With HSE06 hybrid DFT, we obtain for monoclinic SrPb₂Te₂Se [C2] a formation energy of -1.0 eV atom⁻¹.

With r2SCAN meta-GGA, we obtain for a (100)-oriented orthorhombic VCoNi₂Si₅ surface [Imm2] (slab thickness = 3.8 Å) (remark: doubtful: the gap is so narrow that the bands may be crossed or inverted) a computed minimum direct band gap of 0.072 eV.

Calculations on trigonal Hf₃Zr₂TaN₆ [P3m1] with r2SCAN+rVV10 yield an average DOS within approximately ±0.4 eV of the Fermi level of 0.266 states/eV per atom.

Calculations on tetragonal La₂AgGa₂ [P4/mbm] with r2SCAN meta-GGA yield a formation energy of -0.5 eV atom⁻¹.

With HSE06 hybrid DFT, we obtain for a (111)-oriented cubic Pd₂Ni₆N surface [Fm3̄m] (slab thickness = 8.4 Å) (remark: doubtful: it includes the strain energy of another functional's geometry) an E_surf of 1.7 J m-2.

With DFT-LDA, we obtain for a neutral interstitial oxygen atom in rhombohedral Ti₂InS [R3m] (supercell of 28 atoms) an average DOS within approximately ±0.4 eV of the Fermi level of 0.689 states/eV per atom.

With DFT-LDA, we obtain for an ultrathin sheet of monoclinic WSSe [Pm] (1-layer) a computed minimum direct band gap of 1.678 eV. As measured, WSSe (alloy, P63/mmc) has an optical gap of 1.77 eV (1 layer, micro-photoluminescence peak).

Calculations on platinum-site gold (site 1 of 3) in orthorhombic Pt₅Al [Cmmm] (sublattice concentration 1/30) with HISS yield an average DOS within approximately ±0.4 eV of the Fermi level of 0.493 states/eV per atom.

With DFT (PBEsol), we obtain for a (112̄0)-oriented rhombohedral SrIrZnSn surface [R3m] (slab thickness = 4.4 Å) (remark: doubtful) an average DOS within approximately ±0.2 eV of the Fermi level of 0.537 states/eV per atom.

Calculations on a (010)-oriented orthorhombic-I zirconium dioxide surface [Pbca] (slab thickness = 15.1 Å) with HSE06 hybrid DFT yield an average nearest-neighbor distance ⟨dNN⟩ of 2.070 Å, an extent of the slab's atomic coordinates along the surface normal of 14.30 Å and a min. internuclear distance of 1.968 Å.

Calculations on Ca2RhIn3 [P63/mmc] with PET-OMat-S (machine-learned potential) yield a lowest zone-centre optic mode frequency (negative when imaginary) of 53.40 cm^-1.

With HSE06 hybrid DFT, we obtain for a (110)-oriented tetragonal Co₄Pt₅Ni surface [P4/mmm] (slab thickness = 7.5 Å) (remark: doubtful: the cells may be in different spin or electronic states, so their differences needn't come from the stated change) a magnetic moment of 1.2 μB/atom.

Calculations on a neutral tungsten monovacancy (next to 8 W) in cubic W₇Mo [Im3̄m] (supercell of 32 atoms) with SG4 yield an average DOS within approximately ±0.4 eV of the Fermi level of 0.482 states/eV per atom.

With DFT (PBEsol), we obtain for nickel-site palladium (site 1 of 4) in monoclinic MgSc₃Ni₈ [Cm] (sublattice concentration 1/24) a substitutional energy of -0.3 eV.

Calculations on orthorhombic YScSb₂ [Pmmn] with PET-MAD-S 1.6 (machine-learned potential) yield a bulk modulus of 62 GPa.

Calculations on palladium on a lattice site in cubic molybdenum [Im3̄m] (sublattice concentration 1/32) with DFT (PBEsol) (remark: doubtful) yield a substitutional energy of 0.8 eV.

Calculations on neutral scandium on the lithium site in rhombohedral LiScTi₂O₆ [R3] (40-atom supercell, elemental reference states) with SevenNet-0 (machine-learned potential) yield a ΔEf of -2.0 eV.

Calculations on a (100)-oriented tetragonal Tl₂HgGeTe₄ surface [I4̄2m] (slab thickness = 8.3 Å) with AM05 (remark: doubtful: it includes the strain energy of another functional's geometry) yield an E_surf of 0.2 J m-2.

With MVS, we obtain for an ultrathin sheet of orthorhombic AgS₂ [Fmmm] (2 layers thick) a CBM depth below vacuum of 5.6 eV.

Calculations on LaZrCu [Cmcm] with r2SCAN+SOC yield an average DOS within approximately ±0.2 eV of the Fermi level of 0.938 states/eV per atom.

With r2SCAN meta-GGA, we obtain for the (100) surface of LaFe2PN [Cmcm] (3.7 Å film) an average nearest-neighbor distance ⟨dNN⟩ of 1.977 Å, an extent of the slab's atomic coordinates along the surface normal of 2.023 Å and a min. internuclear distance of 1.692 Å.

Calculations on monoclinic Ti₂Co₃NiSi₂Ge₂ [C2] with PET-OMat-S (machine-learned potential) yield a VRH shear modulus G of 57.69 GPa, a Young's modulus E in the Hill approximation of 154.6 GPa, a highest Γ-point phonon frequency of the simulation cell of 455.6 cm^-1, a Ti₂Co₃NiSi₄–Ti₂Co₃NiGe₄ mixing energy (C222 endmembers as reference) of 1.475 meV atom⁻¹, a ν (Hill average) of 0.340 and a polycrystalline longitudinal sound velocity of 6.015 km/s.

With HSE06 hybrid DFT, we obtain for tin-site beryllium in rutile tin dioxide [P4₂/mnm] (sublattice concentration 1/16) an a of 4.784 Å, a c of 3.155 Å, an average distance from the dopant site to its 6 nearest neighbors of 2.179 Å and a relative change in mean atomic volume of 0.144 %.

With DFT (PBEsol), we obtain for tetragonal SrCaCr₂O₈ [I4̄m2] a computed minimum direct band gap of 2.363 eV.

Calculations on a (112̄0)-oriented film of CaPtAl₂ (roughly 9 angstroms thick, using the ordered phase's crystallographic axes, outermost aluminum atoms replaced by gallium) with HSE06 hybrid DFT yield an average DOS within approximately ±0.2 eV of the Fermi level of 0.387 states/eV per atom.

With evGW0@r2SCAN, we obtain for neutral platinum on the zirconium site in monoclinic ZrPtSSe₃ [Pm] (supercell of 24 atoms) a computed largest gap near EF of 1.038 eV and a computed HOMO-LUMO gap of 1.038 eV.

With HSE06 hybrid DFT, we obtain for a neutral Li interstitial in PbGe2Br6 [R-3m] (36-atom cell) (remark: doubtful: the cells may differ in a second way, such as a distortion that only some of them made, so their differences needn't come from the stated change) a computed largest gap near EF of 2.851 eV.

Calculations on the (001) surface of NiFe [I41/amd] (12.4 Å film) with HSE12s yield a computed E_gap of 0.0 eV.

With HSE06 hybrid DFT, we obtain for an ultrathin sheet of MgPSe₃ a CBM depth below vacuum of 3.5 eV.

Calculations on iridium-site gallium in cubic Nb₃Ir [Pm3̄n] (sublattice concentration 1/8) with WC yield an average DOS within approximately ±0.4 eV of the Fermi level of 0.803 states/eV per atom.

With DFT (PBEsol), we obtain for tellurium-site antimony in tetragonal Pd₇SnP₂Te₂ [I4/mmm] (sublattice concentration 1/4) (remark: doubtful: the average over energy may be far from the value at the Fermi level itself, and can even change the other way) an average DOS within approximately ±0.4 eV of the Fermi level of 0.379 states/eV per atom.

With r2SCAN+rVV10, we obtain for a neutral germanium monovacancy in tetragonal AuGeAs₂ [I4̄2d] (32-atom supercell, elemental reference states) a ΔEf of 2.1 eV.